At the r²SCAN level, trigonal AcRuCoO6 (P312) (-2% biaxial strain in the (10-10) plane) shows a cell parameter along the c axis of 5.204 Å, a ρ_calc of 6.949 g/cm3, a mean distance to the closest neighbouring atom of 1.941 Å, a shortest Ru nearest-neighbour distance of 1.918 Å, a maximum first-shell Ru–neighbour separation r_max of 1.930 Å and a (10-10) out-of-plane strain of 1.920 %.
According to r²SCAN, Li8Cu (I4/mmm) (-2% biaxial strain in the (100) plane) (remark: doubtful) has a cell parameter along the c axis of 4.049 Å and a maximum first-shell Cu–neighbour separation r_max of 2.879 Å.
According to GGA-PBEsol, Fe2GaC (P-6m2) (-2% biaxial strain in the (10-10) plane) has a cell parameter along the c axis of 11.55 Å, a ρ_calc of 7.941 g/cm3, a mean distance to the closest neighbouring atom of 2.046 Å, a shortest Ga nearest-neighbour distance of 2.529 Å, a maximum first-shell Ga–neighbour separation r_max of 2.875 Å and a (10-10) out-of-plane strain of 2.205 %.
According to HSE, rhombohedral KBa2O6I (R-3) (+1.6% uniaxial strain along [11-20]) (remark: doubtful: the cells may differ in a second way, such as a distortion that only some of them made, so their differences needn't come from the stated change) has a cell parameter along the c axis of 14.67 Å, a shortest Ba nearest-neighbour distance of 2.715 Å, a maximum first-shell Ba–neighbour separation r_max of 3.445 Å and an average lateral strain of -0.498 %.
At the GGA-PBEsol level, tetragonal CsRb2ReO4 (I-4) (-2.4% uniaxial strain along [110]) shows a cell parameter along the c axis of 8.304 Å, a ρ_calc of 5.306 g/cm3, a mean distance to the closest neighbouring atom of 2.206 Å, a shortest O nearest-neighbour distance of 1.830 Å, a maximum first-shell O–neighbour separation r_max of 1.834 Å and an average lateral strain of 1.191 %.
At the r²SCAN level, tetragonal WNi8 (I4/mmm) (+2.4% uniaxial strain along [100]) shows a cell parameter along the c axis of 3.476 Å, a ρ_calc of 10.94 g/cm3, a mean distance to the closest neighbouring atom of 2.481 Å, a shortest W nearest-neighbour distance of 2.491 Å, a maximum first-shell W–neighbour separation r_max of 2.551 Å and an average lateral strain of -0.753 %.
At the r²SCAN level, Mo3S4 (R-3) (-0.75% uniaxial strain along [1-100]) shows a cell parameter along the c axis of 10.99 Å, a ρ_calc of 5.129 g/cm3, a mean distance to the closest neighbouring atom of 2.419 Å, a shortest S nearest-neighbour distance of 2.414 Å, a maximum first-shell S–neighbour separation r_max of 2.454 Å and an average lateral strain of 0.244 %. Measurements on unstrained Mo3S4 (R-3) find a density of 5.2 g/cm³ (X-ray density from lattice parameters). Measurements on unstrained Mo3S4 (α, R-3) find a = 9.2, c = 10.88 Å.
At the GGA-PBEsol level, tetragonal MnCo4Al5 (P4/mmm) (+0.75% uniaxial strain along [100]) shows a cell parameter along the c axis of 14.41 Å, a ρ_calc of 6.133 g/cm3, a mean distance to the closest neighbouring atom of 2.455 Å, a shortest Al nearest-neighbour distance of 2.445 Å, a maximum first-shell Al–neighbour separation r_max of 3.139 Å and an average lateral strain of -0.225 %.
According to GGA-PBEsol, tetragonal Ce2PdIn8 (P4/mmm) (-3% uniaxial strain along [100]) has a cell parameter along the c axis of 12.15 Å, a ρ_calc of 8.439 g/cm3, a mean distance to the closest neighbouring atom of 2.994 Å, a shortest In nearest-neighbour distance of 2.724 Å, a maximum first-shell In–neighbour separation r_max of 3.297 Å and an average lateral strain of 0.851 %. In experiments on unstrained Ce2PdIn8 (P4/mmm), a = 4.695, c = 12.21 Å (powder X-ray diffraction).
At the r²SCAN level, tetragonal PbPtN (P42/mmc) (remark: doubtful: two programs disagree under PBEsol) shows a cell parameter along the c axis of 8.225 Å and a Pb-site bond length averaged over the 4 nearest neighbours of 2.785 Å.
According to HSE06+D3, rhombohedral P2O3 (R3m) (remark: doubtful: two programs disagree under rVV10) has a cell parameter along the c axis of 12.38 Å.
According to r²SCAN, monoclinic K4Co7O16 (P21) (remark: doubtful: a label or description may not fit the structure that was computed) has a cell parameter along the c axis of 9.210 Å.